When CaMg2P2O8 in P-3 is calculated with HSE06 hybrid DFT, the formation energy from the elements is -2.83 eV atom⁻¹.
We ran r2SCAN meta-GGA on Ge5SSeTe3 in Cm (+1% (001) biaxial strain) and found that its energy difference ΔE with respect to the unstrained lattice is 0.832 meV atom⁻¹ and its average of the two in-plane principal stresses (tension taken as positive) is 0.514 GPa.
When MgSc2ZrO in P4/mmm is calculated with MS2, the volume is 17.9 A^3/atom.
We ran DFT (PBEsol) on Ta4ZrVN6 in P-6 (remark: without LO-TO splitting) and found that its top zone-centre optical mode is 703 cm^-1.
When InGaSSe2 in Cc is calculated with DFT-LDA, the formation energy from the elements is -0.54 eV atom⁻¹.
When Mn3FeNi2 in P4/mmm (-1.5% (110) biaxial strain) is calculated with r2SCAN meta-GGA, the strain component in the direction normal to (110) is 2.858 %.
We ran r2SCAN meta-GGA on CaMg2La in Fm-3m (remark: without LO-TO splitting) and found that its top zone-centre optical mode is 210 cm^-1.
When Sr2In2O5 in C2/m is calculated with optB88-vdW (remark: doubtful: it includes the strain energy of another functional's geometry), the formation energy from the elements is -2.34 eV atom⁻¹.
We ran HSE06 hybrid DFT on Nb4TaCN4 in P-6m2 and found that its lowest q = 0 optical phonon frequency ν_opt (minus sign if imaginary) is 100.2 cm^-1.
We ran PET-OMat-S (machine-learned potential) on TaNb2As5 in Cmc21 (remark: without LO-TO splitting) and found that its top zone-centre optical mode is 279 cm^-1.
We ran rev-vdW-DF2 on Sn2Ge2Se3Te in Pm and found that its volume is 28.3 A^3/atom.
When MgIn2PbCl6 in R3 is calculated with WC (remark: doubtful: it includes the strain energy of another functional's geometry), the formation energy from the elements is -1.21 eV atom⁻¹.
We ran MACE-MPA-0 (machine-learned potential) on Ba3In4O9 in R-3 and found that its polycrystalline shear modulus in the Voigt-Reuss-Hill approximation is 45.68 GPa, its polycrystalline Young's modulus (Hill) is 119.4 GPa, its elastic stiffness c11 is 186.1 GPa, its elastic stiffness c12 is 78.75 GPa, its elastic stiffness c13 is 49.53 GPa and its elastic stiffness c33 is 202.5 GPa.
We ran PBEsol+D3(BJ) on Ga2AlNP2 in I-4m2 (under uniaxial strain of +3% in the [001] direction, other dimensions fixed) and found that its energy difference ΔE with respect to the unstrained lattice is 6.805 meV atom⁻¹ and its uniaxial tensile stress (negative in compression) is 4.673 GPa.
When hexagonal diamond silicon in P6_3/mmc is calculated with HSE12, the volume is 19.9 A^3/atom. Measurements on Si (Fd-3m) find a volume of 20.02 Å³/atom (300 K, diffraction).
When TlInSeBr6 in I-4 is calculated with DFT (PBEsol), the volume is 29.6 A^3/atom.
We ran r2SCAN+D3(BJ)-ATM on Cs4Rb2OTe2 in C2/m and found that its conduction-band effective mass is 0.35 m_0.
When InSnCu4 in F-43m (in the unit cell of InNbCu4) is calculated with HSE06 hybrid DFT, the near-Fermi-level density of states (DOS, window half-width ≈ 0.2 eV) is 0.191 states/eV per atom.
When ScHBrI in R3m is calculated with r2SCAN+D3(BJ), the volume is 21.5 A^3/atom.
When CoNi2IrAl4 in Pmmm is calculated with HSE06 hybrid DFT, the lowest q = 0 optical phonon frequency ν_opt (minus sign if imaginary) is 130.5 cm^-1.
When Ca3Cu2 in P-3m1 is calculated with optPBE-vdW, the near-Fermi-level density of states (DOS, window half-width ≈ 0.2 eV) is 0.864 states/eV per atom.
We ran HSE06 hybrid DFT on MgZn2O3 in P3m1 (at 10 GPa) and found that its calculated E_g^dir is 3.143 eV. In the lab, MgZn2O3 (alloy, P63mc) shows a band gap of 3.99 eV (film, optical transmission).
We ran DFT (PBEsol) on HfSeH2 in I4mm (remark: without LO-TO splitting) and found that its top zone-centre optical mode is 1684 cm^-1.
We ran DFT (PBEsol) on Ga2AlP3 in I-4m2 and found that its volume is 20.2 A^3/atom.
We ran HSE06+D3(BJ) on BiSbSTeSe in Cm and found that its m_h* (harmonic average over directions) is 0.095 m_0 and its ΔH_mix relative to BiSbSTe2 (C2/m) and BiSbSSe2 (C2/m) is 5.872 meV atom⁻¹.
When InGaAl2P2Sb2 in Pm is calculated with LAK, the conduction-band effective mass is 0.17 m_0.
When In4TeSe2S in Cm (under biaxial strain of -4.5% in the (100) plane, other dimensions fixed) is calculated with HSE06+D3(BJ), the calculated bandgap is 1.52 eV.
We ran HSE06 hybrid DFT on Sc2ZrNbGe2 in P-4m2 and found that its elastic stiffness c33 is 230.3 GPa, its elastic stiffness c44 is 67.17 GPa and its ν_VRH is 0.276.
When Zn2HgGe3As6 in C2 is calculated with SevenNet-0 (machine-learned potential), the volume is 24.6 A^3/atom.
We ran optB88-vdW on BaSrTa4O12 in P2/m (remark: doubtful) and found that its m_h* (harmonic average over directions) is 1.785 m_0.
When ScCuOTe in P4/nmm is calculated with HSE06 hybrid DFT, the formation energy from the elements is -1.87 eV atom⁻¹.
When Ru2B3 in P63/mmc is calculated with HSE06 hybrid DFT, the volume is 9.2 A^3/atom. In the lab, Ru2B3 (P63/mmc) shows a volume of 9.36 Å³/atom (diffraction).